DFT results

Formula, Space group, Case, Method, Remark, Result, measured
Bi₄As₂Se₃, P-3m1, "Sn substituting for As (Sn_As), 1/8 substitution", HSE06+D3(BJ), -, theoretical widest gap near the Fermi level 0.541 eV; theoretical gap between filled and empty levels 0.000 eV, -
BaZnAl3, I-4m2, -, r²SCAN+SOC, doubtful: it includes the strain energy of another functional's geometry, formation energy -0.26 eV per atom, -
IrCoNi₂Al₄, I4mm, -, PBEsol, -, volume 12.1 Å³ per atom, -
4H-silicon carbide, -, -, MACE-MPA-0 (machine-learned potential), -, volume 10.6 Å³ per atom, SiC (R3m): volume 10.34 Å³/atom (diffraction)
Ga₇Te₁₀, R32, "Co substituting for Te (Co_Te) (site 2 of 5), 1/20 substitution", PBEsol, -, theoretical widest gap near the Fermi level 0.315 eV; theoretical gap between filled and empty levels 0.315 eV, -
BiInSb₂Se₆, Cm, "2D form, 1 ML", LDA, -, electron effective mass 0.15 electron masses, -
Ba₂OsH₆, Fm-3m, "neutral H monovacancy (V_H), supercell of 36 atoms", SCAN, -, net spin moment of the cell 1 μB; largest spin moment on one atom 0.269 μB, -
Zr₃IrGa₅, P31m, "Sn substituting for Ga (Sn_Ga) (12-fold site), 1/15 substitution", PBEsol, -, density of states within about 0.4 eV of the Fermi level 0.483 states/eV per atom, -
beta-tungsten diphosphide, -, "Mg substituting for W (Mg_W), 1/12 substitution", HSE06, -, substitution energy 1.94 eV, -
Hf₃PtS₄Te₄, P2/m, -, r²SCAN+D3(BJ), -, lattice constant a 6.649 Å; lattice constant b 3.753 Å; lattice constant c 12.79 Å; density 7.127 g/cm³; mean distance to the nearest neighbour 2.624 Å; β of the conventional cell 92.35 °, -
PdAl₂, Fm-3m, "Co substituting for Al (Co_Al), 1/16 substitution", PBEsol, -, lattice constant a 5.863 Å; mean distance from the doped site to its 4 nearest neighbours 2.508 Å; change in volume per atom -1.325 %, -
Ni₇Ag₂, P-31m, "neutral Ni monovacancy (V_Ni) (next to 6 Ag and 6 Ni), 27-site supercell, μ_Ni at the Ni-rich limit", BEEF-vdW, -, formation energy 0.44 eV, -
Zr₂MoSi₂, P4/mbm, "Ga substituting for Si (Ga_Si), 1/12 substitution", MS-B86bl, -, density of states within about 0.4 eV of the Fermi level 0.383 states/eV per atom, -
BeAg₂I₄, I-42m, "(101)-oriented surface, 5.6 Å thick layer", r2SCAN, -, electron affinity 2.82 eV, -
RhIrB2O6, R-3, "Pt substituting for Ir, 1 in 4", r2SCAN, -, net spin moment of the cell 1 μB; largest spin moment on one atom 0.517 μB, -
Co₅Ni₂, -, "thin (001)-oriented layer, approximately 11 Å thick, {210} in cubic notation", SOGGA, -, density of states within about 0.2 eV of the Fermi level 1.057 states/eV per atom; spin polarisation near the Fermi level -71.01 %; largest spin moment on one atom 1.966 μB, -